Calculations on epsilon-GaTe in P-6m2 with PET-OMat-S+D3(BJ) (machine-learned potential) yield a volume per atom of 29.8 A^3/atom. When GaTe (C2/m) is measured, the volume is 29.94 Å³/atom (diffraction).
Calculations on a neutral As vacancy (site 3 of 4) in Al3PAs2 in Cm (36-atom cell, from the pure elements) with PBE+D3 (remark: doubtful: it includes the strain energy of another functional's geometry) yield a formation enthalpy of 4.19 eV.
Calculations on In6P3Sb2As (010) in Cm (d_slab = 13.0 Å) with PBEsol yield an E_vac − E_VBM of 4.81 eV.
With PBE, we obtain for Va_O^× (site 1 of 8) in LaScTa2O8 in Cm (24-site supercell, all Δμ = 0 relative to the elemental phases) a formation enthalpy of 5.78 eV.
Calculations on Cs2PdBr4 in P4/mmm with r²SCAN yield a maximum zone-centre vibrational frequency of the computational cell of 239.6 1/cm.
Calculations on Al4As3PO16 in I-4 with MACE-MPA-0+D3(BJ) (machine-learned potential) yield a Debye temperature derived from elastic moduli of 342.1 K.
With PET-MAD-S 1.6 (machine-learned potential), we obtain for Ga_Ge (next to 3 S) in ordered Sn0.5Ge0.5S0.5Se0.5 in Pm (1 of 8 replaced) (remark: doubtful: it includes the strain energy of another functional's geometry) an energy of substitution of -0.03 eV.
Calculations on NaPb (110) in P4/mmm (d_slab = 7.1 Å) with PBE+SOC (remark: doubtful: it includes the strain energy of another functional's geometry) yield a surface energy γ of 0.37 J m-2.
With LDA, we obtain for a two-dimensional structure of NbSSe in P6_3mc (3L) a density of states at the Fermi level of 0.974 states/eV per atom.
With rev-vdW-DF2, we obtain for ordered MoS0.25Se0.25Te1.5 in Pm a cell length a of 5.978 Å, a lattice parameter b of 3.457 Å, a c-axis lattice parameter of 13.87 Å and an angle between the a and c axes of the conventional cell of 90.03 °.
With PET-OMat-S (machine-learned potential), we obtain for RhCo in R-3m a volume per atom of 12.7 A^3/atom.
With optB88-vdW, we obtain for Hf_W in ordered W0.5Mo0.5GeSi in Amm2 (16.7% Hf-doped) an electronic density of states near the Fermi level (within about 0.4 eV) of 0.263 states/eV per atom.